r2SCAN+SOC predicts that tetragonal BaCaZn (110) (I4mm) (13.6 Å thick layer) has a work function of 2.58 eV.

BEEF-vdW gives trigonal NTi2 (P-31m) a computed band gap of 0.00 eV.

r²SCAN predicts that triclinic Ba5Ca4Sr4 (P-1) has a DOS within ~0.4 eV of EF of 1.343 states/eV per atom.

TPSS predicts that Nb2TiGe2 (P4/mbm) (remark: doubtful: it includes the strain energy of another functional's geometry) has an enthalpy of formation of -0.62 eV per atom.

GGA-PBEsol gives tetragonal NiPd2 (I4/mmm) a DOS within ~0.4 eV of EF of 1.481 states/eV per atom, a near-EF spin polarization of -46.31 % and a maximum site-projected spin moment of 0.839 μB.

GGA-PBEsol gives orthorhombic IrLaZn (100) (Pnma) (10.6 Å thick layer) a DOS within ~0.2 eV of EF of 0.580 states/eV per atom.

MACE-MPA-0 (machine-learned potential) gives Br substituting for Te in TaMo3Se7Te (P3m1) (1 in 4) (remark: doubtful: it includes the strain energy of another functional's geometry) a substitution energy of 0.15 eV.

GGA-PBEsol predicts that orthorhombic AgGaS2 (100) (Pmn2_1) (3.9 Å thick layer) has an electron affinity of 3.80 eV.

MS-PBEl gives monoclinic AsNSr2Zn (010) (P2_1/m) (8.0 Å thick layer) (remark: doubtful: it includes the strain energy of another functional's geometry) a surface energy of 0.90 J/m^2.

r²SCAN predicts that tetragonal Ca2Ir4NiP3 (P-4m2) has a DOS within ~0.4 eV of EF of 0.516 states/eV per atom.

DFT-LDA predicts that triclinic Au2Bi2Ge (110) (P-1) (7.7 Å thick layer) (remark: doubtful: it includes the strain energy of another functional's geometry) has a surface energy of 0.50 J/m^2.

mTASK gives monoclinic ordered Ta0.75Nb0.25P (Cm) a DOS within ~0.4 eV of EF of 0.407 states/eV per atom.

HSE12s gives triclinic Al2AsIn2Sb3 (010) (P1) (11.0 Å thick layer) an IP of 5.14 eV.

r²SCAN predicts that tetragonal SbSr2 (100) (I4/mmm) (4.9 Å thick layer) has an electron affinity of 2.08 eV.

r2SCAN+rVV10 gives a neutral Zn vacancy (site 3 of 6) in MgZn6S7 (R3m) (42-atom cell, from the pure elements) (remark: doubtful: it includes the strain energy of another functional's geometry) a defect formation energy of 4.73 eV.

optB88-vdW predicts that a rhodium atom occupying a germanium lattice site (RhGe) in tetragonal CdCu2GeSe4 (substitution level 1/4) has a computed electronic gap between occupied and empty levels of 0.000 eV.

HSE predicts that a tin atom occupying a germanium lattice site (SnGe) in orthorhombic Cu2GeS4Zn (substitution level 1/4) has a computed widest gap in the density of states around EF of 1.664 eV and a computed electronic gap between occupied and empty levels of 1.664 eV. Experimentally, undoped Cu2GeS4Zn (orthorhombic, Pmn21) has a band gap of 2.04 eV.

PET-OMat-S (machine-learned potential) predicts that orthorhombic Ge3Zr (001) (Cmcm) (7.6 Å thick layer) has a surface energy of 0.92 J/m^2.

GGA-PBEsol gives tetragonal ordered FeGa0.2Al0.8 (P4/mmm) a cell parameter a of 2.850 Å, a unit cell dimension c of 14.21 Å, a density ρ of 6.573 g/cm^3, an average nearest-neighbor distance of 2.460 Å and a shortest interatomic distance d_min of 2.458 Å.

r²SCAN gives a silicon atom occupying a phosphorus lattice site (SiP) in orthorhombic Ag4CaP2 (Cmmm) (with 12.5% silicon) a DOS within ~0.4 eV of EF of 0.231 states/eV per atom.

GGA-PBEsol predicts that monoclinic RuZr5 (C2/m) has an enthalpy of formation of -0.19 eV per atom.

SevenNet-l3i5 (machine-learned potential) gives monoclinic Se6Sn5 (C2/m) an enthalpy of formation of -0.41 eV per atom.

HSE gives a neutral yttrium-on-magnesium antisite defect (YMg) (site 1 of 2) in tetragonal Mg2Y3 (P4/mmm) (supercell size: 40 atoms) a DOS within ~0.4 eV of EF of 0.991 states/eV per atom.

HSE gives a sulfur atom occupying a phosphorus lattice site (SP) in hexagonal Cu3P (substitution level 1/6) a DOS within ~0.4 eV of EF of 0.125 states/eV per atom.

GGA-PBEsol gives α-Co (0001) (P6_3/mmc) (13.9 Å thick layer) a surface energy of 2.52 J/m^2. Experiment gives Co (β (HCP), P63/mmc) a mean surface energy of 2.1 J/m².

r2SCAN+rVV10 predicts that a neutral chlorine vacancy (VCl) in trigonal CdCl6CrTl (P312) (supercell size: 27 atoms) has a net spin magnetic moment per cell of 10 μB and a maximum site-projected spin moment of 3.545 μB.

HSE predicts that the (010) surface of La6PS5 (C2/m) (18.6 Å film) (remark: doubtful: it includes the strain energy of another functional's geometry) has a surface energy of 0.94 J/m^2.

DFT-LDA gives a neutral silver vacancy (VAg) (site 3 of 4) in tetragonal Ag9AlZn2 (P4/mmm) (supercell size: 24 atoms) a DOS within ~0.4 eV of EF of 0.292 states/eV per atom.

DFT-LDA gives monoclinic Sb2Se3 (010) (P2_1/m) (4.0 Å thick layer) an IP of 5.52 eV. Experiment gives Sb2Se3 (orthorhombic, Pbnm setting, Pnma) an ionisation energy of 5.13 eV ((100) face, XPS valence band edge and secondary electron cut-off).

r²SCAN predicts that tetragonal CaCo2Sb2 (101) (I4/mmm) (11.8 Å thick layer) has an average nearest-neighbor distance of 2.619 Å, a geometric slab thickness excluding atomic radii of 11.58 Å and a shortest interatomic distance d_min of 2.475 Å.

HSE predicts that orthorhombic ordered CdSe0.4Te0.6 (100) (Imm2) (6.7 Å thick layer) has an average nearest-neighbor distance of 2.674 Å, a geometric slab thickness excluding atomic radii of 4.984 Å and a shortest interatomic distance d_min of 2.591 Å.

r²SCAN predicts that a neutral Ti vacancy in Li2BaTiO4 (I-42m) (32-atom cell) (remark: doubtful) has a computed widest gap in the density of states around EF of 2.927 eV and a computed electronic gap between occupied and empty levels of 1.132 eV.